Sc2NiB6 (P4/mbm) (no spin) was studied in GGA-PBE, where its crystallographic density D_x equals 4.14 g/cc, its cohesive energy E_c equals 6.22 eV atom⁻¹ and its DOS at E_F equals 0.31 per eV per atom. RuSe₂O₆ (Imm2) was studied in r2SCAN+rVV10, where its maximum local magnetic moment equals 0.59 μB, its μ_0M equals 0.00 T and its energy change from FM to the most stable non-FM ordering equals -72.7 meV per magnetic atom. CsCu₂Br₃ (Cmcm) was studied in r²SCAN, where its V/N equals 29.4 A^3/atom. As measured, it has a volume of 29.52 Å³/atom (diffraction). Within r2SCAN+rVV10, AgVP2S6 (P2/c) is found to have a ΔH_f of -0.53 eV atom⁻¹. Y(OH)Se (P3m1) was studied in r2SCAN+rVV10, where its magnetization M equals 0.00 Bohr magnetons per atom. Within PET-OMat corrected by r2SCAN, neodymium vanadate (I4₁/amd) is found to have an unsigned secant linear expansion coefficient α from 300 K to 1200 K of 5.7 ×10⁻⁶ K⁻¹ and a CTE anisotropy Δα (max − min over a, b and c) between 300 K and 1200 K, from MD using a DFT-corrected force field of 7.4 ×10⁻⁶ K⁻¹. PbAuI7 (C2/c) was studied in GGA-PBE, where its crystallographic density D_x equals 2.47 g/cc, its decomposition energy ΔE_d (compound minus competing phases) equals 8 meV per atom and its cohesive energy E_c equals 1.93 eV atom⁻¹. RbNbWO6 (P3) was studied in r²SCAN, where its crystallographic density D_x equals 5.05 g/cc and its cohesive energy E_c equals 6.14 eV atom⁻¹. Hf₇O₈N₄ (P1) was studied in GGA-PBE, where its V/N equals 12.2 A^3/atom. Within r²SCAN, 4H-BaCrO₃ (P6₃/mmc) is found to have a maximum local magnetic moment of 1.75 μB, a μ_0M of 0.36 T and an energy change from FM to the most stable non-FM ordering of 4 meV per magnetic atom. Within r2SCAN+rVV10, manganese(II) phosphide (P4₂/mcm) is found to have a crystallographic density D_x of 4.23 g/cc, a decomposition energy ΔE_d (compound minus competing phases) of 73 meV per atom and a cohesive energy E_c of 4.01 eV atom⁻¹. In the lab, Mn3P2 (phase not stated) shows a density of 5.12 g/cm³ (291 K). cadmium metaborate (C2/c) was studied in r2SCAN+rVV10, where its K_0 equals 94 GPa. Within r²SCAN, NaAl₂OF₅ (P4/mmm) is found to have a K_0 of 133 GPa. Within r²SCAN, Heusler LuPd₂Pb is found to have a ΔH_f of -0.72 eV atom⁻¹. Within HSE, scheelite-type lead molybdate is found to have a theoretical direct gap E_g^dir of 3.89 eV. AlHTe (Pnnm) was studied in HSE, where its ΔH_f equals -0.32 eV atom⁻¹. Within HSE, Na2PbCdO4 (C2/m) is found to have a theoretical direct gap E_g^dir of 2.10 eV. Within GGA-PBE, HfFeSi (Pnma) is found to have a ΔH_f of -0.76 eV atom⁻¹. Within r²SCAN, K2NaTlF6 (Fm-3m) is found to have a ΔH_f of -2.65 eV atom⁻¹. LiScTl (P-6m2) was studied in r²SCAN, where its K_0 equals 54 GPa. Be₅O₂N₂ (P6₃/mmc) was studied in GGA-PBE, where its crystallographic density D_x equals 2.77 g/cc, its decomposition energy ΔE_d (compound minus competing phases) equals 51 meV per atom and its cohesive energy E_c equals 5.69 eV atom⁻¹. Within r²SCAN, titanium monoboride (R3̄m) is found to have a crystallographic density D_x of 4.40 g/cc, a decomposition energy ΔE_d (compound minus competing phases) of 94 meV per atom, a cohesive energy E_c of 6.24 eV atom⁻¹ and a DOS at E_F of 0.38 per eV per atom. Experiment gives TiB (Pnma) a density of 4.57 g/cm³ and a cohesive energy of 279 kcal/mol (298 K). Sc₂Ti₂Ru₇As₆ (Fmmm) was studied in r²SCAN, where its ΔH_f equals -0.72 eV atom⁻¹. Within r2SCANh, rorisite (calcium fluorochloride) (P4/nmm) is found to have a theoretical E_g of 7.14 eV.